Computed values

When cubic ZrPdAuIn (F$\bar{4}$3m, #216) is calculated with SCAN, the theoretical band gap is 0.00 eV. We ran HSE on monoclinic Sc$_{6}$As$_{4}$TeS (C2/m, #12) and found that its theoretical band gap is 0.00 eV. We ran r²SCAN on monoclinic Y$_{3}$Sc$_{2}$SiTe$_{5}$ (C2/m, #12) (+1.6% (010) biaxial strain) and found that its theoretical band gap is 0.00 eV. We ran HSE06+D3 on triclinic C$_{6}$H$_{6}$BIO$_{2}$ (P$\bar{1}$, #2) and found that its theoretical band gap is 4.46 eV. When GeBi2Se2Te2 (R-3m) (at 2 GPa) is calculated with DFT-LDA, the theoretical band gap is 0.00 eV. We ran HSE on β-NbPt$_{3}$ (under 15 GPa) and found that its theoretical band gap is 0.00 eV. We ran GGA-PBEsol on orthorhombic NiMoO$_{4}$ (Cmcm, #63) (↑↑↓↓ spin order) (remark: doubtful) and found that its theoretical band gap is 1.02 eV. Experiment gives NiMoO4 (monoclinic alpha-NiMoO4, C2/m) a band gap of 2.35 eV (powder, UV-Vis absorption). We ran B3LYP on orthorhombic F (Cmce, #64) and found that its theoretical band gap is 6.60 eV. When orthorhombic FeMn (Pmma, #51) is calculated with WC, the theoretical band gap is 0.00 eV. When YVSe4 (I41/a) is calculated with HSE, the theoretical band gap is 0.94 eV. We ran DSH on orthorhombic HgS (Pnma, #62) and found that its theoretical band gap is 2.92 eV. When HgS (phase not stated) is measured, the band gap is 2.0 eV (pigment vermilion). When VRh3 (Pm-3m) is calculated with DFT-LDA, the theoretical band gap is 0.00 eV. We ran HSE on BaMn2Al2 (I4/mmm) (on the lattice of BaMn2Sn2) and found that its theoretical band gap is 0.00 eV. When hexagonal URhAl (P$\bar{6}$2m, #189) (+2.25% uniaxial deformation along [0001]) is calculated with HISS, the theoretical band gap is 0.00 eV. Measurements on unstrained URhAl (P-62m) find a band gap of 0 eV (a metal, no gap). We ran PBEsol+D3(BJ) on triclinic CH$_{3}$N$_{3}$O$_{2}$Se (P$\bar{1}$, #2) (under 2 GPa) and found that its theoretical band gap is 3.44 eV. We ran M06-HF on trigonal InGa$_{2}$TeSe$_{2}$ (P3m1, #156) and found that its theoretical band gap is 5.52 eV.